triclinic lead bismuth vanadium oxide PbBiVO5 [No. 2]
functional: r2SCAN
remark: doubtful: two programs disagree under PBEsol
lattice parameter a: 5.861 Å
measured: a = 5.609, b = 7.111, c = 7.298 Å (298 K, X-ray and neutron diffraction, on the paper's own axes)

hexagonal AgAl4 intermetallic [No. 187]
functional: r2SCAN
lattice parameter a: 2.871 Å
unit-cell edge length c: 22.71 Å
ρ: 4.421 g cm⁻³
average nearest-neighbor distance: 2.803 Å